{"formula": "PtS6SnZr", "sg": "Cm", "case": "constrained to the ZrSnPtSe6 lattice", "xc": "HSE06+D3(BJ)", "computed band gap [eV]": 1.83}
{"formula": "Sr2HfZr2O8", "sg": "C2/m", "xc": "rVV10", "computed band gap [eV]": 4.08}
{"formula": "MnPb2", "sg": "I4/mcm", "case": "strained +4.5% in shear between [110] and [001]", "xc": "r2SCAN meta-GGA", "computed band gap [eV]": 0.00}
{"formula": "permingeatite (Cu3SbSe4)", "xc": "HSE06 hybrid DFT", "computed band gap [eV]": 0.00, "measured": "band gap = 0.31 eV (300 K, reported gaps scatter widely, probably defects, absorption)"}
{"formula": "AgAlBa", "sg": "P4/nmm", "case": "constrained to the BaAgSn lattice", "xc": "HSEsol", "computed band gap [eV]": 0.00}
{"formula": "Pb2AlTaO6", "sg": "Fm-3m", "xc": "DFT (PBEsol)", "computed band gap [eV]": 2.62}
{"formula": "LuNbOS3", "sg": "C2", "xc": "HSE06 hybrid DFT", "computed band gap [eV]": 1.56}
{"formula": "Cl2FSrTl", "sg": "P21/m", "xc": "r2SCAN+rVV10", "computed band gap [eV]": 4.48}
{"formula": "ZrPtSe2Te2", "sg": "P3m1", "case": "+1.5% uniaxial strain along [11-20]", "xc": "HSE06+D3(BJ)", "computed band gap [eV]": 0.00}
{"formula": "Cs6Fr2SeTe3", "sg": "Fmm2", "xc": "MN15-L", "computed band gap [eV]": 0.82}
{"formula": "D022 Pd3Ta", "sg": "I4/mmm", "xc": "HSE06 hybrid DFT", "computed band gap [eV]": 0.00}
{"formula": "BiGaTe3", "sg": "Cmc21", "xc": "DD-PBE0", "computed band gap [eV]": 1.28}
{"formula": "NbSbSi", "sg": "P4/nmm", "xc": "HSE06 hybrid DFT", "computed band gap [eV]": 0.00}
{"formula": "Cd3MgS2SeTe", "sg": "Amm2", "xc": "GW (G0W0 from PBEsol)", "computed band gap [eV]": 1.59}
{"formula": "N", "sg": "C2221", "case": "pressurized to 3 GPa", "xc": "DD-RSH-CAM", "computed band gap [eV]": 13.74, "measured": "N2 (Pa-3): optical gap = 8.5 eV (film, 6 K, VUV absorption)"}
{"formula": "KIrSe2", "sg": "P-3m1", "xc": "PBEsol0", "computed band gap [eV]": 2.67}
{"formula": "CuHfZr", "sg": "I4mm", "xc": "MS2", "computed band gap [eV]": 0.00}
{"formula": "AlScTe3", "sg": "P21/m", "xc": "DFT-LDA", "computed band gap [eV]": 0.83}
{"formula": "Pd2Sn2Sr", "sg": "C2/m", "xc": "HSEsol", "computed band gap [eV]": 0.00}
{"formula": "As3PSe6", "sg": "Pm", "xc": "HSE12s", "computed band gap [eV]": 0.53}
{"formula": "CdO6SeTi", "sg": "P312", "xc": "evGW0@PBEsol", "computed band gap [eV]": 3.63}
{"formula": "MgZn2S3", "sg": "P3m1", "case": "+0.5% biaxial strain in the (0001) plane", "xc": "optPBE-vdW", "computed band gap [eV]": 2.19}
{"formula": "O3Ru2", "sg": "R-3c", "xc": "PBEsol+DMFT", "computed band gap [eV]": 0.00}
{"formula": "Ag5Sr", "sg": "F-43m", "case": "constrained to the LaAg5 lattice", "xc": "r2SCAN meta-GGA", "computed band gap [eV]": 0.00}
{"formula": "Cd3Mg2Sc2Zn", "sg": "P-4m2", "xc": "HSE12s", "computed band gap [eV]": 0.00}
{"formula": "Cu2Ga2S3Se", "sg": "R3m", "xc": "HSE06+D3(BJ)", "computed band gap [eV]": 0.00, "measured": "CuGaS1.5Se0.5 (alloy, I-42d): optical gap = 2.14 eV (temperature not clearly stated, probably 77 K, absorption)"}
{"formula": "CuIn2Pd5", "sg": "I4/mmm", "xc": "WC", "computed band gap [eV]": 0.00}
{"formula": "Co4CuTa", "sg": "F-43m", "xc": "HSE06 hybrid DFT", "computed band gap [eV]": 0.00}
{"formula": "Al5AsSb4", "sg": "I-4", "xc": "evGW0@PBEsol", "computed band gap [eV]": 1.67}
{"formula": "Sc2SeTe2", "sg": "Cc", "case": "strained +1.5% in shear between [010] and [001]", "xc": "DSH", "computed band gap [eV]": 1.35}
{"formula": "Ag2CaZn2", "sg": "I4/mmm", "xc": "r2SCAN meta-GGA", "computed band gap [eV]": 0.00}
{"formula": "As6CdGe3Zn2", "sg": "C2", "xc": "HSEsol", "computed band gap [eV]": 0.00}